Calculated properties

A sheet of InSiS3 (space group C2/m) (1 layer) was studied in rev-vdW-DF2, where its ΔH_f equals -0.6 eV per atom.
Within MACE-MPA-0 (machine-learned potential), the neutral point defect V_Ag (site 3 of 3) in NiAg3In6 (space group P3m1) (30-atom simulation cell, with respect to the elemental phases) is found to have an E_form of 0.0 eV.
Within r2SCAN, Si substituting for Bi in KBiO2 (space group C2/c) (1 in 8) is found to have a mean distance between the dopant and its 4 nearest neighbours of 1.655 angstrom and a lattice volume change on a per-atom basis of -0.296 %.
Within r2SCAN, the neutral point defect V_In (site 3 of 3) in In6AlSb7 (space group I-4m2) (28-atom supercell) is found to have a mean outward displacement of first-shell atoms from the defect site of -0.272 angstrom and a maximum displacement of a host atom from its unrelaxed position of 0.384 angstrom.
Within r2SCAN, Hf substituting for Bi in BiRhF6 (space group R-3) (1 in 4) (remark: doubtful) is found to have a ΔE_sub of -6.1 eV.
The (11-20) surface of Cd2Zn3S2Se3 (space group R3m) (6.0 Å film) was studied in LDA (remark: doubtful: it includes the strain energy of another functional's geometry), where its E_surf equals 0.5 J/m2.
The point defect Cu_Ga in La2Au4GaGe3 (space group P-4m2) (site fraction 1/4) was studied in HSE06, where its DOS near E_F (about ±0.4 eV) equals 0.295 states/eV per atom.
A neutral B interstitial in Y3Au2Al (space group P4/mmm) (24-atom cell) was studied in r2SCAN, where its maximum displacement of a host atom from its unrelaxed position equals 0.265 angstrom.
Sr5Nb4O15 (space group P-3m1) was studied in N12 (remark: doubtful: it includes the strain energy of another functional's geometry), where its ΔH_f equals -2.9 eV per atom.
Within SevenNet-l3i5 (machine-learned potential), a neutral Pt-on-Mo antisite (site 3 of 5) in WMo5Ir4Pt2 (space group Pmm2) (48-atom cell, from the pure elements) is found to have an E_form of -0.3 eV.
A neutral Cu vacancy (site 5 of 5) in Pt2NiAgCu8 (space group P2/m) (24-atom cell) was studied in r2SCAN, where its DOS near E_F (about ±0.4 eV) equals 0.555 states/eV per atom.
Within optB88-vdW, HfSnS2Te2 (space group P-3m1) (remark: doubtful) is found to have a DOS near E_F (about ±0.4 eV) of 0.243 states/eV per atom.
The neutral point defect V_Cu (4-fold site) in Sr2Cu6As5 (space group I4/mmm) (26-atom simulation cell, with respect to the elemental phases) was studied in r2SCAN, where its E_form equals -0.1 eV.
Within r²SCAN+SOC, Pb substituting for Sn (site 1 of 2) in In5Sn3 (space group P4/mmm) (16.7% Pb) is found to have a DOS near E_F (about ±0.4 eV) of 0.471 states/eV per atom.
Within r2SCAN, the point defect Pt_Ir in BaIr2Ga9 (space group P6/mmm) (site fraction 1/4) is found to have a DOS near E_F (about ±0.4 eV) of 0.177 states/eV per atom.
Within rMS-RPBEl, Y3AgZn2 (space group P4/mmm) (remark: doubtful: it includes the strain energy of another functional's geometry) is found to have a ΔH_f of -0.4 eV per atom.
A (010)-oriented surface of ordered Mg0.25Zn0.75S0.25Se0.75 (space group Cm) (slab thickness = 4.0 Å) was studied in LDA (remark: doubtful: it includes the strain energy of another functional's geometry), where its E_surf equals 0.5 J/m2.
Hf2ZrSSe3Te2 (space group Cm) was studied in v2-sregTM (remark: doubtful: the gap is so narrow that the bands may be crossed or inverted), where its computed band gap E_g equals 0.0 eV.
Within mBEEF, MgHg4STe4 (space group Imm2) (remark: doubtful: it includes the strain energy of another functional's geometry) is found to have a ΔH_f of -0.4 eV per atom.
Within r2SCAN, the point defect Mo_Si in CuSiO3 (space group Pmma) (site fraction 1/8) (remark: not the ground state) is found to have a computed largest E_g near the Fermi energy of 1.064 eV and a computed ε(lowest unoccupied) − ε(highest occupied) of 0.000 eV. Measurements on undoped CuSiO3 (dehydrated dioptase, R-3) find a band gap of 3.52 eV (powder, 300 K, UV-VIS reflectance).
A (11-20)-oriented surface of ordered Cs0.8K0.2H (space group R-3m) (slab thickness = 4.3 Å) was studied in HSE06, where its computed lowest direct bandgap equals 3.148 eV.
MgLaRu (space group P31m) was studied in r²SCAN+D3(BJ)-ATM, where its DOS near E_F (about ±0.4 eV) equals 0.549 states/eV per atom.
The neutral point defect Na_Al in Cs2NaAlF6 (space group Fm-3m) (40-atom supercell) was studied in r2SCAN, where its net spin magnetic moment per cell equals 2 μ_B and its largest single-site spin moment (m_max) equals 0.226 μ_B.
Ir substituting for Co in Zr5CoSb3 (space group P63/mcm) (1 in 4) was studied in HSE06, where its ΔE_sub equals -1.4 eV.
A (11-20)-oriented surface of Hf2ZnC (space group R-3m) (slab thickness = 8.1 Å) was studied in r²SCAN+D3(BJ), where its E_surf equals 2.7 J/m2.
Within vdW-DF-cx, a (10-10)-oriented surface of Mg4NiAu2 (space group R-3m) (slab thickness = 6.4 Å) (remark: doubtful: it includes the strain energy of another functional's geometry) is found to have an E_surf of 1.4 J/m2.
Within r2SCAN, a (001)-oriented surface of perovskite BiRhO3 (slab thickness = 8.0 Å) is found to have an E_surf of 1.0 J/m2.
A neutral In vacancy (site 7 of 7) in In7GaSe8 (space group P3m1) (48-atom cell, from the pure elements) was studied in r²SCAN+D3(BJ), where its E_form equals 2.8 eV.
A (100)-oriented surface of SrRh2Ga2 (space group P4/nmm) (slab thickness = 6.5 Å) was studied in HLE17, where its workfunction equals 4.0 eV.
Within LDA, the (100) surface of TaRuO4 (space group I41md) (10.2 Å film) is found to have a net magnetic moment μ of 0.1 μ_B/atom.
The (10-10) surface of Ti3Al (space group P63/mmc) (19.7 Å film) was studied in PET-OMAD-S (machine-learned potential), where its E_surf equals 2.1 J/m2.
A (110)-oriented surface of CoPtNi3 (space group I4mm) (slab thickness = 5.5 Å) was studied in PBEsol, where its E_surf equals 2.5 J/m2.